compound & symmetry & system & method & computed VBM–CBM gap [eV] & experimental value \\
\hline
monoclinic Sn$_{4}$S$_{5}$Se$_{3}$ & Cm & Cm ordering, 33% unlike pairs & HSE06@PBE & 1.26 & SnS1.25Se0.75 (alloy, P-3m1): optical gap 1.71 eV (300 K, piezoreflectance) \\
monoclinic MgZn$_{2}$SeTe$_{2}$ & Cm & - & HSE06@PBE & 1.76 & - \\
orthorhombic Hf$_{2}$ZrTiS$_{8}$ & Pmm2 & under 4.5 GPa & r²SCAN & 0.77 & - \\
monoclinic GaBAl$_{4}$N$_{6}$ & Cm & - & LAK & 4.86 & - \\